Computed values

crystal & symmetry & system & method & result & expt. \\
\hline
Sr3Fe2O5 & Immm, No. 71 & -0.5% biaxial strain in the (001) plane & DFT (PBEsol) & density of electronic states g(E) within roughly 0.2 eV on either side of the Fermi level 0.484 states/eV per atom; spin polarization ratio near the Fermi energy -68.63 %; maximum local spin moment 2.116 μB; average of the two in-plane principal stresses (tension taken as positive) -1.238 GPa & Sr3Fe2O5 (Immm): ordered moment 2.76 μB (for Fe, at 1.4 K, by neutron diffraction, on a powder) \\
NaLiS2 & P63/mmc, No. 194 & +3% biaxial strain in the (0001) plane & HSE06@PBE & calculated direct band gap 2.188 eV & - \\